Simulation summary

Task: estimate the HSE06 hybrid DFT result for Ga₂ScYN₄ [R3m].
Answer: calculated bandgap energy 1.66 eV

Q: What does HSE06 hybrid DFT give for Ba2BiTaO6 [C2/m] (+1.5% uniaxial strain along [001], other dimensions held)?
A: The calculated minimum direct energy gap is 3.529 eV, the median energy of optical transitions is 8.420 eV, the strain energy is 2.234 meV per atom and the axial stress under uniaxial loading (tensile positive) is 3.490 GPa.
When Ba2BiTaO6 (R-3) is measured, the band gap is 3.2 eV (film, 40 nm, optical absorption).

Q: What does optB88-vdW give for ZnIr₂Sc₄ [R3̄m]?
A: The N(E) within ~0.2 eV of E_F is 0.720 states/eV per atom.

Task: estimate the HSE06 hybrid DFT result for Ag3InP2O8 [C2/m] (-1.5% biaxial strain in the (001) plane).
Answer: calculated bandgap energy 3.06 eV

Task: estimate the PET-OMat-S+D3(BJ) (machine-learned potential) result for ordered GaTe₀.₅Se₀.₅ [P6₃mc] (under biaxial strain of +1.6% in the (0001) plane).
Answer: volume per atom 27.8 Å³/atom

Task: estimate the HSE06 hybrid DFT result for RuScCa₂O₆ [C2/m].
Answer: enthalpy of formation -2.62 eV atom⁻¹

Task: estimate the r2SCAN+D3(BJ) result for PbFCl-type BiOBr (under biaxial strain of -4.5% in the (001) plane).
Answer: electron band mass 0.38 m_e

Task: estimate the HSE06 hybrid DFT result for Rb₃SbO₄ [Imm2] (fixed Cs₃SbO₄ cell).
Answer: electron band mass 0.47 m_e